Computed values

According to rev-vdW-DF2//r2SCAN+rVV10, the reaction Cl* + H* → HCl(g) (recombinative desorption) with one atom from each of two neighbouring top atoms that aren't dimerised (SiH-Cl and SiH-H) on otherwise H-covered Ge(001)-2×1, with its top layer of Si (2.56 nm² cell) (remark: r2SCAN+rVV10 missed its lab check on barriers; a lower path may exist) has an activation energy of 1.94 eV and an Eb,rev referenced to the adsorbed products of 1.11 eV. According to r2SCAN+rVV10, the band of the symmetric C-H stretch of CH3 bonded to Si (3 modes per cell) at the reacting site after the step C-H* + SiMe3(NMe2) → C-SiMe3* + HNMe2 on H-terminated diamond(111) (one H per surface C atom) (0.9 nm² per periodic cell) (remark: the product may have lower forms) has an intensity-weighted average harmonic wavenumber of 3003 cm^-1, a Morse-corrected vibrational frequency of 2873 cm^-1 and a harmonic frequency with H replaced by D of 2158 cm^-1. At the r2SCAN+rVV10 level, a free-standing (10-11) film of 4 cation layers cut from hexagonal (P-3m1) La2O3 (indexed on a 3.9 × 3.9 × 6.1 Å cell, bare) (remark: this method missed its lab check) shows a relative change in interlayer spacing from the bulk value for cation layers 1 and 2 (layer 1 at the surface, mean of the two faces) of 0.6 % and a relative change in interlayer spacing from the bulk value for cation layers 2 and 3 (layer 1 at the surface, mean of the two faces) of -2.2 %. At the RPBE//rev-vdW-DF2 level, CFO/Ru(0001) (remark: the same calculation in rev-vdW-DF2 missed its lab check; some starts fell apart, so it may be short-lived) shows a formation energy ΔEf with respect to gaseous H₂O, CH₄, HF and H₂ of 2.13 eV. At the r2SCAN meta-GGA level, Al on O's site in IrO2 (P42/mnm) (rich limits set by the pure elements or spontaneous vacancies, ignoring other compounds) (remark: not checked against measurements) shows a solution energy of Al under Ir-rich conditions, relative to bulk Al of 0.62 eV and a solution energy of Al under O-rich conditions, relative to bulk Al of 2.05 eV. At the rev-vdW-DF2//r2SCAN+rVV10 level, the reaction SiH4(g) + Cl* → H* + SiH3Cl(g) (exchange with a surface group; the two bonds swap partners) at a surface Si atom on Cl-covered Si(001)-2×1, with one P atom just under the site (2.36 nm² cell) (remark: not checked against measurements; includes a rearrangement after desorption) shows an overall energy barrier including desorption (largest rise from any state to a later one) of 1.45 eV. According to RPBE//r2SCAN+rVV10, the reaction O-H* + WF6 → O-WF5* + HF (first ligand exchange) on non-crystalline InGaZnO₄ with 6.9 surface OH per nm² (in-plane supercell area 1.16 nm²) (remark: not checked against measurements; one patch of a glass that a learned potential made; other bonds change too) has an adsorption energy before reaction, E(adsorbed) − E(separated) of -0.05 eV, an overall reaction energy, from separated reactants to separated products of -0.25 eV, an E_rxn with the gaseous product still adsorbed, relative to the separated reactants of -0.63 eV and an energy of desorption of the gaseous product of 0.38 eV. According to ωB97X-D3(BJ), the gas-phase reaction Al(CH3CH(CH3)O)(CH3)2 + SiH(OSiH3)3 → Al(Si(OSiH3)3)(CH3CH(CH3)O)(CH3) + CH4 (second reactant: a molecular model of a hydride; surface modeled: silica) has a length of the reacting Al–C bond in the first reactant of 1.95 Å, a MBO(Al–C) for the reacting bond in the first reactant of 1.08, a net charge on the Al atom in reactant 1 by Hirshfeld partitioning of 0.61 e, a length of the hydrogen–silicon bond that reacts in the second reactant of 1.47 Å and a Mayer bond order of the second reactant's reacting hydrogen–silicon bond of 0.97. At the optB88-vdW//rev-vdW-DF2 level, COH* → CO* + H* on the Si-terminated tetragonal MoSi₂(112) surface (remark: not checked against measurements) shows a ΔEr (each adsorbed species calculated separately) of -0.47 eV. At the optB88-vdW on rev-vdW-DF2 geometries level, an ordered monolayer of the thiol C6H6S (R-SH → RS* + ½ H2, R = phenyl) on bare Cu(111) (3.64 molecules per nm², 1 per cell) (remark: not checked against measurements; noisy by about 0.05 eV) shows a WF of the uncoated surface of 5.08 eV. According to scalar-relativistic Hartree-Fock, a pair of neutral O and Pd atoms in vacuum (lowest electronic state found, head-on collision, vs. center-of-mass energy) (remark: not checked against measurements) has a closest-approach distance at 3 eV of 1.488 Å, a closest-approach distance at 10 eV of 1.288 Å, a closest-approach distance at 30 eV of 1.082 Å, a closest-approach distance at 100 eV of 0.845 Å, a closest-approach distance at 300 eV of 0.647 Å and a closest-approach distance at 1000 eV of 0.4511 Å. According to r2SCAN meta-GGA, Cl substituting for Si at the coincidence interface of C54 TiSi2(001) with Ti-terminated TiN(111) (1.38 nm² per solute atom, 7:19 coincidence of surface unit cells, 4.2° in-plane rotation, strain in TiN of -3.1% and -3.6%, a-axis shortest and c-axis longest) (remark: this method missed its lab check; an idealized interface, with no sites tried inside the TiN; may not be fully relaxed; the host has moments that may be an artifact; the interface was relaxed in a higher electronic state; the fracture surfaces are metastable; the conductor would break within itself first) has a Δ(2γ_int) per solute atom in the Rice-Wang model, solute on the TiN fracture surface (negative = embrittling) of -2.73 eV and a ΔW_sep/A, solute on the TiN fracture surface of -0.32 J m⁻². At the r2SCAN+rVV10 level, HF-covered InP(110) (8.2 HF/nm², initially bare) (1.47 nm² slab cell) (remark: a rebuilt layer, which a real surface needn't reach) shows a mean Bader charge before the modification, lifted surface P bonded to 2 H of the added atoms of -0.82 e, a mean Bader charge on the modified surface, lifted P bonded to 2 added H of 0.77 e, a d_avg of uncleaved phosphorus–indium back bonds before the surface is modified (surface P subsequently raised and coordinated by 2 added H) of 2.509 Å and a final mean length of the P–In back bonds that survive modification, for surface P lifted and bonded to 2 added H of 2.489 Å. At the optB88-vdW//rev-vdW-DF2 level, the reaction Si2H6* → SiH3SiH2* + H* on Mo(110) precovered with 10.7 Si per nm² (1.12 nm² cell) (remark: not checked against measurements) shows a ΔEr (each adsorbed species calculated separately) of -1.04 eV. At the ωB97M-V//ωB97X-D3(BJ) level, gaseous SiCpMe3 (name: (cyclopentadienyl)trimethylsilane) shows an E(cation, optimized) − E(cation, neutral geometry) of -0.37 eV. According to B2GP-PLYP-D3(BJ)//ωB97X-D3(BJ), the gas-phase dissociation InCl2(OtBu) → InCl(OtBu) + Cl (remark: not checked against measurements) has a bond dissociation energy at 0 K of 3.67 eV. According to a collision-limit estimate on r2SCAN-D4//PBE0-D3(BJ), the gas-phase reaction YCp3(PMe3) → YCp3 + PMe3 (remark: not checked against measurements) has a log10 of the upper limit to the high-pressure-limit rate constant (s⁻¹) at 200 °C of 9.0, a log10 of the upper limit to the high-pressure-limit rate constant (s⁻¹) at 300 °C of 10.7 and a log10 of the upper limit to the high-pressure-limit rate constant (s⁻¹) at 400 °C of 11.9. At the rev-vdW-DF2 level, zinc diphosphide (P4₁2₁2) shows a mean atomic volume of 20 Å³ per atom. When ZnP2 (P41212) is measured, the volume is 19.82 Å³/atom (diffraction). According to rev-vdW-DF2, vanadium(III) chloride (R3̄) (remark: not checked against measurements; has imaginary modes; open d shells are described poorly without a U) has a harmonic-phonon reaction free energy for formation from solid V and Cl₂ gas (200 °C, 1 bar) of -1.115 eV atom⁻¹, a harmonic-phonon reaction free energy for formation from solid V and Cl₂ gas (300 °C, 1 bar) of -1.056 eV atom⁻¹ and a harmonic-phonon reaction free energy for formation from solid V and Cl₂ gas (400 °C, 1 bar) of -0.998 eV atom⁻¹. At the r2SCAN + Boltzmann transport with a constant mean free path level, ScIr₃Si₇ (R3̄c) (DFT-r2SCAN optimised crystal structure) (remark: this method missed its lab check; its Fermi surface is small, so slight doping could change this greatly; the mean Hall coefficient's sign depends on the scattering that is assumed) shows an ordinary Hall coefficient R0 at 295 K in a weak field parallel to a (negative for electron-like carriers) of -45.8 ×10⁻¹⁰ m³/C, a low-field ordinary RH (295 K, H ∥ c) of -247 ×10⁻¹⁰ m³/C and an ordinary ⟨RH⟩ (295 K, B → 0, orientation average) of -113 ×10⁻¹⁰ m³/C. According to B3LYP-D4/C-PCM with no outer waters, the aqueous [Cu(C₄H₄O₅)(H₂O)₅] complex (octahedral, doublet, ligand bound by 1 carboxyl O, protonated at alcohol O; ligand, in any protonation state: L-malate) has an O-H bond distance (most positive H) of 0.972 Å, a vibrational ZPE of 551.8 kJ mol⁻¹ and a coordination number of copper of 6. At the r2SCAN+SOC + a Boltzmann size-effect model level, PdBi (P6₃/mmc) (no grain boundaries, completely diffuse surface scattering, orientation average) (remark: not checked against measurements; its bulk resistivity comes from a calculation that missed its lab check) shows a 295 K resistivity of a square nanowire, 5 nm × 5 nm cross-section of 39.6 μΩ cm, a 295 K resistivity of a square nanowire, 10 nm × 10 nm cross-section of 26.9 μΩ cm, a 295 K resistivity of a square nanowire, 20 nm × 20 nm cross-section of 20.4 μΩ cm and a 295 K resistivity of a square nanowire, 50 nm × 50 nm cross-section of 16.7 μΩ cm. At the RPBE on r2SCAN+rVV10 geometries level, one W atom on free-standing pristine monolayer 1H-MoS2 (remark: the same calculation in r2SCAN+rVV10 missed its lab check) shows an ETS − E_free atom for penetration through the sheet of 0.28 eV. At the GGA-PBEsol level, wurtzite AlN with Sc on 8.33% of the cation sites ((0001) film at +1% biaxial strain, one quasi-random Al44Sc4N48 cell) (remark: not checked against measurements) shows a lattice parameter a of 3.182 Å and a c-axis lattice parameter of 4.953 Å.